Computed values

Formula; Space group; Case; Functional; Computed band gap [eV]; lab value
BiRhTe; P213; -; DFT-HSE06; 0.4; -
La6Pt3Cd2As7; R3m; non-spin-polarized; DFT-r2SCAN; 0.0; -
LiClO4; P-43m; -; DFT-HSE06; 7.7; -
RbMgF3; R-3; -; r²SCANh; 8.3; -
PdPt2Zn; Cmmm; -; DFT-r2SCAN; 0.0; -
BaWO4; Cmc21; -; G0W0 with spin-orbit coupling; 3.7; -
Sr2Sb2O2Se3; C2/m; start: r²SCAN; GW (G₀W₀@r²SCAN); 1.5; Sr2Sb2O2Se3 (P21/c): optical gap = 1.72 eV (at an unstated temperature, by diffuse reflectance, on a powder)
PdSeCl; C2/m; start: r²SCAN; GW (G₀W₀@r²SCAN); 1.3; -
NaY2InSe4; C2/m; -; r²SCAN+rVV10; 1.4; -
Cs2SrScBr6; P-6m2; -; DFT-HSE06; 1.3; -
Ti3TcN; Pm-3m; -; DFT-r2SCAN; 0.0; -
PbZr(BO3)2; R-3; -; DFT-HSE06; 5.4; -
MgBeO2; I-42d; -; PBE0; 7.3; -
Ba3ZnMn2O6; C2; -; DFT-HSE06; 2.5; -
RhNbO4; Imma; -; DFT-HSE06; 1.9; -
KGdPdO3; C2/m; -; r²SCAN+rVV10; 1.0; -
Ba2Sn; Fm-3m; -; DFT-HSE06; 0.5; -
Y2HfPt3; Immm; -; DFT-r2SCAN; 0.0; -
Na5Mn3P4; P-42m; -; DFT-r2SCAN; 0.0; -
MgInPTe; R3m; -; HSEsol; 1.3; -
HgReCl6; P-31c; -; r²SCAN+rVV10; 1.5; -
Cr4Si3F24; R-3; -; r²SCAN+U; 3.6; -
NaAlTe2; I4/mcm; -; DFT-HSE06; 2.1; -
Au3O2(CO3); C2/m; -; r²SCAN+rVV10; 0.9; -
KSi; P-43n; -; DFT-HSE06; 1.8; -
Ra2GdWO6; Fm-3m; -; r²SCAN+U; 1.1; -
FeF3; P63/mmc; -; r²SCAN+U; 3.9; -
rock-salt HgS; Fm-3m; -; r²SCAN+rVV10; 0.0; HgS (red HgS, P3121): band gap = 2.1 eV
Ca(ClO4)2·4H2O; Fddd; -; an optimally tuned hybrid; 10.8; -
TlPO2F2; P-1; -; DFT-HSE06; 5.5; -
YAcSeS2; Pnma; -; DFT-HSE06; 1.6; -
CsTl4F5; I-4; -; DFT-HSE06; 3.5; -